Computed values

PBEsol predicts that ZrW2N3 in I4/mmm, #139 (on the lattice of ZrTi2N3) has a density of states within about 0.2 eV of the Fermi level of 0.499 states/eV per atom.
HSE03 gives SrBaTi2O6 in P4/mmm, #123 a computed smallest direct gap of 3.289 eV. As measured, SrBaTi2O6 (alloy, Pm-3m) has a smallest direct gap of 3.96 eV (film, optical transmittance).
PBEsol gives SrAl2ZrO6 in P4/mmm, #123 a volume of 10.0 Å³/atom.
RPBE predicts that Mg2C2O3Se3 in C2, #5 (remark: without LO-TO splitting) has a highest zone-center phonon of 1645 cm-1.